According to DFT-PBE, an ultrathin sheet of alpha-molybdic anhydride [Pnma, #62] (1 layer) has a VBM depth below vacuum of 8.5 eV. Measurements on MoO3 (Pnma) find an ionisation energy of 9.5 eV. According to DFT (LDA), the (11-20) surface of GaAlNAs [P3m1] (7.2 Å film) has a VBM depth below vacuum of 5.2 eV. According to HSE06@PBE, the (100) surface of InGaP2 [Pmn21] (4.0 Å film) has a VBM depth below vacuum of 6.2 eV. According to DFT-PBEsol, the (010) face of alumotantite (aluminum orthotantalate) (16.9 Å film) has a VBM depth below vacuum of 7.1 eV. According to DFT-PBEsol, the (11-20) trigonal InAl2Sb3 surface [P3m1, #156] (4.4 Å film) has a VBM depth below vacuum of 5.1 eV. According to DFT-PBEsol, the (001) orthorhombic barium disulfide surface [Cmcm, #63] (9.0 Å film) has a VBM depth below vacuum of 3.6 eV. According to DFT-PBEsol, an ultrathin sheet of ordered MoSe1.5Te0.5 (remark: doubtful) has a VBM depth below vacuum of 5.0 eV. At the DFT-PBE level, the (10-10) hexagonal indium mononitride surface (9.2 Å film) shows a VBM depth below vacuum of 5.1 eV. At the DFT-PBE level, the (010) surface of Sb4Se3Te3 [C2/m] (4.1 Å film) shows a VBM depth below vacuum of 4.8 eV. According to DFT-HSE06, the (11-20) trigonal ordered Cd0.5Hg0.5S0.5Se0.5 surface [P3m1, #156] (6.3 Å film) has a VBM depth below vacuum of 6.3 eV. According to DFT-PBEsol, the (100) tetragonal SrZnNF surface [P4/nmm, #129] (5.5 Å film) has a VBM depth below vacuum of 3.6 eV. At the PBE+D3(BJ) level, a sheet of SnPt2S3Se3 [Cm] (1 layer) (remark: doubtful) shows a VBM depth below vacuum of 5.5 eV. According to DFT-PBEsol, the (110) zinc-blende indium monophosphide surface (6.3 Å film) has a VBM depth below vacuum of 5.4 eV. Experimentally, it has an ionisation energy of 5.85 eV ((110) face, photoemission). At the DFT-PBE level, the (001) surface of orthorhombic SrSnO3 [Pnma] (5.8 Å film) shows a VBM depth below vacuum of 5.2 eV. When SrSnO3 (Pnma) is measured, the ionisation energy is 8.024 eV (film, 11 nm, in situ UPS). At the DFT-PBE level, a thin (100)-oriented layer of magnesium metasilicate (about 12 Å thick (on the ordered crystal's own axes), with Se for the outermost O) shows a VBM depth below vacuum of 3.9 eV. According to DFT-PBE, the (11-20) hexagonal CaCuP surface [P6_3/mmc, #194] (4.0 Å film) has a VBM depth below vacuum of 3.8 eV. At the DFT-PBE level, the (110) chalcopyrite silver gallium disulfide surface (8.2 Å film) shows a VBM depth below vacuum of 5.9 eV. According to DFT-r2SCAN, the (100) surface of GeZrO4 [Cmmm] (13.1 Å film) has a VBM depth below vacuum of 8.1 eV. At the DFT (LDA) level, an ultrathin sheet of rhombohedral GeSb2Se4 [R3m, #160] (1 layer) (remark: doubtful) shows a VBM depth below vacuum of 4.9 eV. According to DFT-PBE, the (001) orthorhombic perovskite lanthanum scandium oxide surface (11.3 Å film) has a VBM depth below vacuum of 5.5 eV. At the SCAN level, an ultrathin sheet of rhombohedral WSSe [R3m, #160] (3 layers) (remark: doubtful) shows a VBM depth below vacuum of 5.8 eV. According to DFT (LDA), a (10-10) film of Al5GaN6 (about 9 Å thick ({11-20} on the underlying hexagonal axes)) has a VBM depth below vacuum of 6.1 eV. According to DFT (LDA), the (010) monoclinic ordered Zr0.5Ti0.5O2 surface [Pc, #7] (4.9 Å film) has a VBM depth below vacuum of 8.0 eV. According to DFT-PBEsol, the (010) monoclinic Ga2AsN surface [Cm, #8] (10.7 Å film) has a VBM depth below vacuum of 5.3 eV.